Calculated properties

We ran DFT-HSE06 on a (001)-oriented orthorhombic O3 V1 Y1 surface in Pnma (film 7.8 angstroms in thickness) and found that its net magnetization is 0.40 Bohr magnetons per atom.
We ran DFT-PBEsol on a (010)-oriented orthorhombic Ge1 Ni1 V1 surface in Pnma (film 7.2 angstroms in thickness) and found that its net magnetization is 0.26 Bohr magnetons per atom.
We ran DFT-HSE06 on rhombohedral Nb1 O11 Pb1 Ta1 V2 in R3m and found that its calculated band-gap energy is 3.95 eV.
We ran HSEsol on a neutral Cu-on-In antisite (10-fold site) in CaCu4In8 in C2/m (26-atom cell) and found that its DOS near E_F (about ±0.4 eV) is 0.279 states/eV per atom.
When a (110)-oriented tetragonal Co1 Fe1 Ni1 Pd1 surface in P4mm (film 3.6 angstroms in thickness) is calculated with DFT-PBEsol, the net magnetization is 1.52 Bohr magnetons per atom.
When Se_Te in triclinic As1 Sn3 Te2 in P-1 (site fraction 1/12) is calculated with SOGGA, the DOS near E_F (about ±0.4 eV) is 0.440 states/eV per atom.
We ran DFT-r2SCAN on V_Te⁰ (site 1 of 2) in orthorhombic Pb1 Sn2 Te3 in Immm (30-atom host supercell) and found that its average outward breathing displacement of the defect's nearest neighbours is -0.150 Å and its largest host-atom relaxation distance is 0.383 Å.
We ran DFT-r2SCAN on P_Ga⁰ (site 4 of 4) in rhombohedral Ga6 N5 P1 in R3 (24-atom host supercell) and found that its calculated largest energy gap near the Fermi level is 0.670 eV and its calculated E_gap (HOMO-LUMO) is 0.670 eV.
When Sb_Nb in WC-type NbN (site fraction 1/18) is calculated with DFT-PBEsol, the DOS near E_F (about ±0.4 eV) is 0.099 states/eV per atom.
When P_N (site 2 of 6) in monoclinic C1 Hf6 N6 Zr1 in Cm (site fraction 1/18) is calculated with DFT-r2SCAN, the DOS near E_F (about ±0.4 eV) is 0.273 states/eV per atom.
When Pb_i⁰ in trigonal Co1 O6 Pb1 Ru1 in P312 (27-atom host supercell) is calculated with DFT-r2SCAN, the largest host-atom relaxation distance is 0.320 Å.
When a (10-10)-oriented trigonal Ag2 Mg6 Rh1 surface in P-3m1 (film 8.0 angstroms in thickness) is calculated with DFT-r2SCAN, the surface energy per unit area is 0.98 J m-2.
We ran DFT-HSE06 on tetragonal Nb5 Ru1 in P4/mmm and found that its DOS near E_F (about ±0.4 eV) is 0.668 states/eV per atom.
When orthorhombic perovskite CaTiO3 is calculated with DD-RSH-CAM, the calculated band-gap energy is 4.88 eV. In experiments on it, the band gap is 3.5 eV (orthorhombic perovskite).
When a (10-10)-oriented trigonal N1 Ta1 W1 surface in P31m (film 4.5 angstroms in thickness) is calculated with DFT-r2SCAN, the work function φ is 3.93 eV.
When Sn substituting for Ga (site 2 of 2) in InGa2BP4 in R3m (1 in 8) is calculated with DFT-r2SCAN (remark: doubtful), the calculated largest energy gap near the Fermi level is 0.486 eV.
When a (110)-oriented chalcopyrite CuGaSe2 surface (film 5.9 angstroms in thickness) is calculated with HSEsol, the calculated E_g (direct) is 1.763 eV. In the lab, bulk CuGaSe2 (I-42d) shows a band gap of 1.7 eV (experimental value quoted from Samanta).
When a (0001)-oriented rhombohedral Ir3 Ta1 surface in R-3m (film 17.8 angstroms in thickness) is calculated with DFT-PBEsol, the work function φ is 5.45 eV.
We ran DFT-HSE06 on a (11-20)-oriented rhombohedral Bi1 K1 Se2 surface in R3m (film 6.3 angstroms in thickness) and found that its CBM depth below vacuum is 3.04 eV.
We ran N12 on rhombohedral Co3 Ni2 in R-3m and found that its DOS near E_F (about ±0.2 eV) is 1.229 states/eV per atom, its near-E_F spin polarization is -76.39 % and its highest spin moment of any atom is 1.602 Bohr magnetons.
When a (100)-oriented tetragonal Ni2 Pu2 Sn1 surface in P4/mbm (film 3.5 angstroms in thickness) is calculated with PBEsol+SOC (remark: not the ground state), the surface energy per unit area is 1.53 J m-2.
When V_As⁰ (site 2 of 4) in monoclinic Al3 As4 In3 Sb2 in Cm (36-atom host supercell) is calculated with DFT-r2SCAN, the average outward breathing displacement of the defect's nearest neighbours is -0.166 Å and the largest host-atom relaxation distance is 0.539 Å.
When S_Se in triclinic Pd5 Se2 in P-1 (site fraction 1/8) is calculated with optB88-vdW, the DOS near E_F (about ±0.4 eV) is 0.643 states/eV per atom.
We ran SevenNet-0 (machine-learned potential) on a (11-20)-oriented rhombohedral Ni2 Pd1 Pt1 surface in R-3m (film 6.7 angstroms in thickness) and found that its surface energy per unit area is 1.88 J m-2.